Simulation summary

We ran HSE06 hybrid DFT on the (001) surface of La2Sb [Pnma] (21.0 Å film) and found that its computed E_gap is 0.0 eV. Experiment gives bulk La2Sb (I4/mmm) a band gap of 0 eV (a metal, no gap).
We ran DFT (PBEsol) on Ca5Pd4Rh [P4/mmm, No. 123] and found that its softest optical mode frequency at q = 0 (negative if unstable) is 45.43 cm^-1.
When K3NO3 [I4cm, No. 108] is calculated with CAM-B3LYP, the computed energy of the lowest unoccupied state relative to the highest occupied state is 4.517 eV.
When a two-dimensional crystal of S10Sn2Ti2Zr is calculated with DFT-LDA, the electron affinity is 6.0 eV.
When Ni substituting for Zn in Cu2ZnGeTe4 [I-4] (1 in 4) is calculated with PET-OMat-S (machine-learned potential), the ΔE_sub is 0.7 eV.
We ran DFT (PBEsol) on scandium-site rhenium (Re_Sc) in thortveitite-type O7Sc2Si2 (1 in every 8 substituted) and found that its ΔE_sub is 9.0 eV.
We ran rVV10 on Br2O2Pb4S [C2/m, No. 12] and found that its harmonic average of the effective mass of holes over crystal directions is 1.362 m₀.
We ran TM on aluminum-site iron (Fe_Al) in AgAlTe2 [I-42d, No. 122] (doped with 25% iron) and found that its net spin magnetic moment per cell is 5 μB and its highest spin moment of any atom is 3.456 μB.
We ran vdW-DF2 on Ge substituting for In in Mg3In [P63/mmc] (1 in 12) (remark: doubtful: it includes the strain energy of another functional's geometry) and found that its ΔE_sub is 0.0 eV.
We ran r2SCAN+D3(BJ) on Cl substituting for S (next to 2 Cu and 1 V) in RbCu2VS4 [Ama2] (1 in 16) and found that its ΔE_sub is 0.2 eV.
When As substituting for Sn in Ag2ZnSnS4 [I-42m] (1 in 4) is calculated with DFT-LDA, the ΔE_sub is 1.5 eV.
We ran TASK on neutral platinum on the iridium site (Pt_Ir) in IrPtSi2Y [P4/nmm, No. 129] (40-site supercell) and found that its near-Fermi-level density of states (DOS, window half-width ≈ 0.4 eV) is 0.274 states/eV per atom.
We ran DFT (PBEsol) on the (100) surface of K2O4PtRb [I-4m2, No. 119] (t_film = 9.5 Å) and found that its workfunction is 4.5 eV.
We ran DFT (PBEsol) on ordered Zr0.5Ti0.5MoC2 [C2/m, No. 12] and found that its heat of formation is -0.5 eV atom⁻¹.
We ran HSE06 hybrid DFT on a neutral fluorine vacancy (V_F) in Cu2F2SSeSr2 [P4mm, No. 99] (32-site supercell) and found that its computed largest Eg near the Fermi energy is 1.048 eV, its computed energy of the lowest unoccupied state relative to the highest occupied state is 0.733 eV, its net spin magnetic moment per cell is 1 μB and its highest spin moment of any atom is 0.033 μB.
When lanthanum-site calcium (Ca_La) in orthorhombic GaLaO3 (1 in every 8 substituted) is calculated with r2SCAN+D3(BJ)-ATM, the net spin magnetic moment per cell is 1 μB and the highest spin moment of any atom is 0.050 μB.
When ordered TaW0.5Mo0.5S4 [Imm2, No. 44] is calculated with DFT-LDA, the near-Fermi-level density of states (DOS, window half-width ≈ 0.4 eV) is 0.349 states/eV per atom.
When the (100) surface of Hf2In5 [P4/mbm, No. 127] (t_film = 15.3 Å) is calculated with r2SCAN meta-GGA, the workfunction is 3.8 eV.
When As substituting for Sb (site 1 of 3) in SbTe [P-3m1] (1 in 24) is calculated with r2SCAN+D3(BJ), the computed energy of the lowest unoccupied state relative to the highest occupied state is 0.051 eV.
When the (110) surface of AgHfZr2 [P4/mmm, No. 123] (t_film = 11.1 Å) is calculated with DFT (PBEsol) (remark: doubtful), the near-Fermi-level density of states (DOS, window half-width ≈ 0.2 eV) is 1.275 states/eV per atom.
When the (101) surface of CoSiTa4 [P4/mcc, No. 124] (t_film = 7.7 Å) is calculated with r2SCAN meta-GGA, the surface energy per unit area is 2.9 J m-2.
We ran r2SCAN+D3(BJ) on the (111) surface of In2Pd [Fm-3m, No. 225] (t_film = 14.7 Å) and found that its surface energy per unit area is 1.1 J m-2.
We ran mBEEF on the (11-20) surface of As2CrSc [R-3m, No. 166] (t_film = 3.8 Å) and found that its near-Fermi-level density of states (DOS, window half-width ≈ 0.2 eV) is 0.436 states/eV per atom, its spin polarization around the Fermi energy is 99.87 % and its highest spin moment of any atom is 3.296 μB.
When Zn substituting for Ti in Ti2C [I41/amd] (1 in 16) is calculated with r2SCAN meta-GGA, the near-Fermi-level density of states (DOS, window half-width ≈ 0.4 eV) is 0.570 states/eV per atom.
When a neutral indium vacancy (V_In) (site 3 of 5) in ordered In0.625Al0.375P [Cm, No. 8] (32-site supercell) is calculated with HSE06 hybrid DFT (remark: doubtful: the moment doesn't fit the electron count, so bands are partly filled on this k-mesh), the computed largest Eg near the Fermi energy is 1.128 eV, the computed energy of the lowest unoccupied state relative to the highest occupied state is 0.000 eV, the net spin magnetic moment per cell is 1.5 μB and the highest spin moment of any atom is 0.342 μB.
When the (010) surface of C6Nb2Sc3Ta [C2/m, No. 12] (t_film = 9.5 Å) is calculated with rev-vdW-DF2 (remark: doubtful: it includes the strain energy of another functional's geometry), the surface energy per unit area is 3.3 J m-2.
When the (010) surface of CLa6O5 [C2/m, No. 12] (t_film = 5.5 Å) is calculated with WC (remark: doubtful: it includes the strain energy of another functional's geometry), the surface energy per unit area is 1.5 J m-2.
We ran HSE06 hybrid DFT on a neutral zinc vacancy (V_Zn) (site 2 of 4) in ordered Cd0.5Zn0.5Se0.5Te0.5 [P1, No. 1] (32-site supercell) and found that its computed largest Eg near the Fermi energy is 1.588 eV and its computed energy of the lowest unoccupied state relative to the highest occupied state is 0.000 eV.
When silicon-site zinc (Zn_Si) (5-fold site) in Ni2Si3Zr [C2/m, No. 12] (1 in every 24 substituted) is calculated with r2SCAN meta-GGA, the near-Fermi-level density of states (DOS, window half-width ≈ 0.4 eV) is 0.384 states/eV per atom.
When AgCoCu4 [P4mm, No. 99] is calculated with PET-OMat-S (machine-learned potential), the softest optical mode frequency at q = 0 (negative if unstable) is 73.94 cm^-1.
We ran r2SCAN meta-GGA on Cu5Rh [C2/m, No. 12] and found that its minimum interatomic distance is 2.517 Å.
We ran r2SCAN meta-GGA on the (100) surface of Zr2Ti3Ge4 [P21/c] (13.0 Å film) and found that its near-Fermi-level density of states (DOS, window half-width ≈ 0.2 eV) is 0.707 states/eV per atom.